With GGA-PBEsol, we obtain for Cl6InKTiTl [R3, rhombohedral] ((11-20) plane strained biaxially by +2%) a magnetic moment per atom of 0.10 μB/atom.

Calculations on iron oxide (Fe4O5) [Cmcm, orthorhombic] with OFR2 (remark: not the ground state) yield a magnetic moment per atom of 1.99 μB/atom.

Calculations on Pt3FePdNi3 intermetallic [P4mm, tetragonal] with HSE06 hybrid DFT yield a magnetic moment per atom of 0.96 μB/atom.

Calculations on titanium vanadium chromium nitride (TiVCr2N4) [P2/m, monoclinic] with r2SCAN meta-GGA yield a magnetic moment per atom of 0.84 μB/atom.

With PBEsol+SOC, we obtain for plutonium antimonide (PuSb) [Fm-3m, cubic] a magnetic moment per atom of 2.33 μB/atom. When it is measured, the saturation moment per atom is 0.34 μB (single crystal, 5 K, SQUID magnetization).

With HSE12, we obtain for Fe6In2SnPb3 intermetallic [Imm2, orthorhombic] (remark: not the ground state) a magnetic moment per atom of 1.41 μB/atom.

With r2SCAN meta-GGA, we obtain for iron gallium silicide (Fe4Ga5Si3) [C2, monoclinic] a magnetic moment per atom of 0.14 μB/atom.

Calculations on PdNi2Al intermetallic [P4/mmm, tetragonal] with v2-sregTM yield a magnetic moment per atom of 0.19 μB/atom.

With vdW-DF-C09, we obtain for PtNi8 [I4/mmm] (spins ferromagnetic) a magnetic moment per atom of 0.60 μB/atom.

With GGA-PBEsol, we obtain for barium cobalt fluoride (Ba2CoF6) [I4/mmm, tetragonal] a magnetic moment per atom of 0.33 μB/atom.

With HSE06 hybrid DFT, we obtain for silver manganese fluoride (AgMnF3) [Pm-3m, cubic] a magnetic moment per atom of 1.00 μB/atom.

Calculations on iron aluminum germanide (Fe2AlGe) [Pmmm, orthorhombic] (P4/mmm-type order, 33% pairs of dissimilar atoms) with vdW-DF2 yield a magnetic moment per atom of 0.00 μB/atom.

Calculations on magnesium molybdenum fluoride (MgMoF6) [P-31c, trigonal] (under biaxial strain of +1.6% in the (0001) plane, other dimensions fixed) with GGA-PBEsol yield a magnetic moment per atom of 0.25 μB/atom.

With r2SCAN meta-GGA, we obtain for TiCo5 intermetallic [F-43m, cubic] (remark: doubtful) a magnetic moment per atom of 1.25 μB/atom.

With GGA-PBEsol, we obtain for FeMnNi3 [Cmcm] (at 7.5 GPa) (remark: doubtful: it relaxed to a cell whose proportions differ from the given one's by over 8%) a magnetic moment per atom of 1.02 μB/atom.

With r2SCAN meta-GGA, we obtain for Y2ScRu9 [R-3m] a magnetic moment per atom of 0.34 μB/atom.